{"formula": "V5Ru2Pt3 intermetallic", "sg": "P4/mmm, #123", "xc": "r2SCAN", "atomic volume [Å³/atom]": 14.6}
{"formula": "ordered In0.5Al0.5N", "sg": "I-42d, #122", "xc": "r2SCAN", "atomic volume [Å³/atom]": 12.7}
{"formula": "CeRuB4 (cerium ruthenium boride)", "sg": "P4/mmm, #123", "xc": "r2SCAN", "atomic volume [Å³/atom]": 11.1}
{"formula": "La4NiTi2N7", "sg": "Immm", "xc": "r2SCAN", "atomic volume [Å³/atom]": 14.7}
{"formula": "NiAuTe (nickel gold telluride)", "sg": "P2_1/m, #11", "xc": "r²SCAN+rVV10", "atomic volume [Å³/atom]": 19.8}
{"formula": "Ti2S (titanium sulfide)", "sg": "Pnnm, #58", "observed": "volume 14.72 Å³/atom (diffraction)", "xc": "r2SCAN", "atomic volume [Å³/atom]": 14.6}
{"formula": "CuCoIn2Se5 (copper cobalt indium selenide)", "sg": "I-42d, #122", "xc": "r²SCAN+rVV10", "atomic volume [Å³/atom]": 24.7}
{"formula": "Ga5Ge2 (gallium germanide)", "sg": "P4/mmm, #123", "xc": "r2SCAN", "atomic volume [Å³/atom]": 18.8}
{"formula": "CaUO4", "sg": "Pca21", "xc": "r2SCAN", "atomic volume [Å³/atom]": 14.3}
{"formula": "ordered Sn0.125Ge0.875P2", "sg": "Pm, #6", "xc": "r2SCAN", "atomic volume [Å³/atom]": 23.1}
{"formula": "Cu2ZnAs2 (copper zinc arsenide)", "sg": "R-3m, #166", "xc": "r²SCAN+rVV10", "atomic volume [Å³/atom]": 17.8}
{"formula": "LiSr2BiTe (lithium strontium bismuth telluride)", "sg": "P4/nmm, #129", "xc": "vdW-DF3-opt2", "atomic volume [Å³/atom]": 32.0}
{"formula": "K4FeTe3 (potassium iron telluride)", "sg": "P1, #1", "xc": "HSE06", "atomic volume [Å³/atom]": 38.8}
{"formula": "Mg3NTe2", "sg": "R-3m", "xc": "r²SCAN+rVV10", "atomic volume [Å³/atom]": 24.1}
{"formula": "Ag4Se (silver selenide)", "sg": "P2_1/c, #14", "xc": "r²SCAN+rVV10", "atomic volume [Å³/atom]": 18.4}
{"formula": "VRu3Ge2 (vanadium ruthenium germanide)", "sg": "P-3m1, #164", "xc": "r2SCAN", "atomic volume [Å³/atom]": 13.5}